When tetragonal Rb5RhSO2 (space group P4/mmm) is calculated with SevenNet-l3i5+D3(BJ) (machine-learned potential), the elastic modulus C44 is 4.64 GPa, the Poisson's ratio (Hill) is 0.342, the polycrystalline longitudinal sound velocity is 3.227 km/s, the vt (polycrystal) is 1.580 km/s and the Debye characteristic temperature from elastic data is 167.7 K.
When tetragonal Ti5Mo4Al (space group P4/mmm) is calculated with PET-OMAD-S (machine-learned potential), the elastic modulus C44 is 15.11 GPa, the Poisson's ratio (Hill) is 0.412, the polycrystalline longitudinal sound velocity is 5.130 km/s, the vt (polycrystal) is 1.982 km/s and the Debye characteristic temperature from elastic data is 268.7 K.
We ran PET-OMat-S (machine-learned potential) on rhombohedral Mg2CoCuO6 (space group R3) and found that its elastic modulus C44 is 63.01 GPa, its Poisson's ratio (Hill) is 0.324, its polycrystalline longitudinal sound velocity is 7.149 km/s, its vt (polycrystal) is 3.650 km/s and its Debye characteristic temperature from elastic data is 569.2 K.
We ran r2SCAN on cubic CaAg (space group Pm-3m) and found that its elastic modulus C44 is 19.14 GPa, its Poisson's ratio (Hill) is 0.315, its polycrystalline longitudinal sound velocity is 3.589 km/s, its vt (polycrystal) is 1.864 km/s and its Debye characteristic temperature from elastic data is 212.3 K.
We ran SevenNet-0 (machine-learned potential) on W4AuGeC2 (space group P-6m2) (on the lattice of Cr4AuGeC2) and found that its elastic modulus C44 is 196.8 GPa, its Poisson's ratio (Hill) is 0.408, its polycrystalline longitudinal sound velocity is 6.673 km/s, its vt (polycrystal) is 2.629 km/s and its Debye characteristic temperature from elastic data is 395.2 K.
We ran SevenNet-l3i5 (machine-learned potential) on trigonal NbTaSi3C5 (space group P3m1) and found that its elastic modulus C44 is 45.74 GPa, its Poisson's ratio (Hill) is 0.336, its polycrystalline longitudinal sound velocity is 7.035 km/s, its vt (polycrystal) is 3.497 km/s and its Debye characteristic temperature from elastic data is 510.9 K.
We ran EAM (force field) on TaWCo4 (space group P-3m1) and found that its elastic modulus C44 is 55.48 GPa, its Poisson's ratio (Hill) is 0.350, its polycrystalline longitudinal sound velocity is 4.822 km/s, its vt (polycrystal) is 2.317 km/s and its Debye characteristic temperature from elastic data is 330.5 K.
When tetragonal Al3PAs2 (space group I-4m2) is calculated with PET-OMat-S (machine-learned potential), the elastic modulus C44 is 53.37 GPa, the Poisson's ratio (Hill) is 0.258, the empirically predicted hardness HV is 6.283 GPa, the polycrystalline longitudinal sound velocity is 6.307 km/s, the vt (polycrystal) is 3.604 km/s and the Debye characteristic temperature from elastic data is 421.6 K.
When trigonal MoPt2Se5Te (space group P3m1) is calculated with r²SCAN+rVV10, the elastic modulus C44 is 16.80 GPa and the Poisson's ratio (Hill) is 0.247.
We ran PET-OMat-S (machine-learned potential) on hexagonal FeGe and found that its elastic modulus C44 is 69.95 GPa, its Poisson's ratio (Hill) is 0.260, its polycrystalline longitudinal sound velocity is 5.705 km/s, its vt (polycrystal) is 3.250 km/s and its Debye characteristic temperature from elastic data is 442.0 K. In the lab, FeGe (cubic B20, P213) shows a Debye temperature of 390 K (single crystal, calorimetric, low-temperature specific heat).
We ran PBEsol on ZnHg5S2Te4 (space group P3m1) (on the lattice of CdHg5S2Te4) and found that its elastic modulus C44 is 13.96 GPa, its Poisson's ratio (Hill) is 0.325, its polycrystalline longitudinal sound velocity is 2.884 km/s, its vt (polycrystal) is 1.470 km/s and its Debye characteristic temperature from elastic data is 155.4 K.
We ran PET-OMAD-S (machine-learned potential) on tetragonal Nb8Ga (space group I4/mmm) and found that its elastic modulus C44 is 33.46 GPa and its Poisson's ratio (Hill) is 0.434.
When trigonal MnNiS2O8 (space group P-3m1) is calculated with HSE12s, the elastic modulus C44 is 35.98 GPa, the largest local spin magnetic moment μ_spin is 4.644 μ_B, the Poisson's ratio (Hill) is 0.312, the polycrystalline longitudinal sound velocity is 6.614 km/s, the vt (polycrystal) is 3.456 km/s and the Debye characteristic temperature from elastic data is 510.3 K.
We ran PET-OMat-S (machine-learned potential) on Ba6MgLi (space group I4/mmm) and found that its elastic modulus C44 is 8.57 GPa, its Poisson's ratio (Hill) is 0.225, its polycrystalline longitudinal sound velocity is 2.297 km/s, its vt (polycrystal) is 1.368 km/s and its Debye characteristic temperature from elastic data is 119.8 K.
When Gd6TaO12 (space group R-3) is calculated with MACE-MPA-0 (machine-learned potential), the elastic modulus C44 is 57.00 GPa, the Poisson's ratio (Hill) is 0.317, the polycrystalline longitudinal sound velocity is 5.318 km/s, the vt (polycrystal) is 2.754 km/s and the Debye characteristic temperature from elastic data is 377.9 K.
We ran r2SCAN on rhombohedral ordered SnS0.25Te0.75 (space group R3m) and found that its elastic modulus C44 is 16.85 GPa, its Poisson's ratio (Hill) is 0.235, its polycrystalline longitudinal sound velocity is 2.425 km/s, its vt (polycrystal) is 1.427 km/s and its Debye characteristic temperature from elastic data is 148.3 K.
When NaRhS2 (space group R-3m) is calculated with PET-OMat-S (machine-learned potential), the elastic modulus C44 is 24.91 GPa, the Poisson's ratio (Hill) is 0.282, the polycrystalline longitudinal sound velocity is 5.031 km/s, the vt (polycrystal) is 2.771 km/s and the Debye characteristic temperature from elastic data is 350.8 K.
When Np2Rh2Zn (space group P4/mbm) is calculated with PET-OMat-S (machine-learned potential), the elastic modulus C44 is 28.33 GPa, the Poisson's ratio (Hill) is 0.397, the polycrystalline longitudinal sound velocity is 3.370 km/s, the vt (polycrystal) is 1.395 km/s and the Debye characteristic temperature from elastic data is 173.5 K.
We ran MACE-MPA-0 (machine-learned potential) on rhombohedral Ru2CoAl4 (space group R-3m) and found that its elastic modulus C44 is 46.36 GPa, its Poisson's ratio (Hill) is 0.322, its polycrystalline longitudinal sound velocity is 6.335 km/s, its vt (polycrystal) is 3.245 km/s and its Debye characteristic temperature from elastic data is 445.1 K.
When In3PAs2 (space group I-4m2) is calculated with PET-OMat-S (machine-learned potential), the elastic modulus C44 is 36.24 GPa, the Poisson's ratio (Hill) is 0.272, the empirically predicted hardness HV is 4.165 GPa, the polycrystalline longitudinal sound velocity is 4.160 km/s, the vt (polycrystal) is 2.328 km/s and the Debye characteristic temperature from elastic data is 252.4 K.
When tetragonal RuPt3Al4 (space group P4/mmm) is calculated with MACE-MPA-0 (machine-learned potential), the elastic modulus C44 is 78.60 GPa, the Poisson's ratio (Hill) is 0.354, the polycrystalline longitudinal sound velocity is 5.149 km/s, the vt (polycrystal) is 2.446 km/s and the Debye characteristic temperature from elastic data is 338.2 K.
When tetragonal Co5Al (space group P4/mmm) is calculated with PET-OMat-S (machine-learned potential), the elastic modulus C44 is 154.0 GPa, the Poisson's ratio (Hill) is 0.316, the polycrystalline longitudinal sound velocity is 5.891 km/s, the vt (polycrystal) is 3.055 km/s and the Debye characteristic temperature from elastic data is 454.8 K.
We ran PET-OMat-S (machine-learned potential) on tetragonal Pt3In (space group I4/mmm) and found that its elastic modulus C44 is 64.49 GPa, its Poisson's ratio (Hill) is 0.388, its polycrystalline longitudinal sound velocity is 3.760 km/s, its vt (polycrystal) is 1.609 km/s and its Debye characteristic temperature from elastic data is 211.8 K. Experiment gives Pt3In (Cu3Au type, Pm-3m) a Debye temperature of 272 K (calorimetric, extrapolated to 0 K).
When NiRuCu6 (space group P4/mmm) is calculated with PET-OMat-S (machine-learned potential), the elastic modulus C44 is 96.54 GPa, the Poisson's ratio (Hill) is 0.364, the polycrystalline longitudinal sound velocity is 5.002 km/s, the vt (polycrystal) is 2.313 km/s and the Debye characteristic temperature from elastic data is 338.6 K.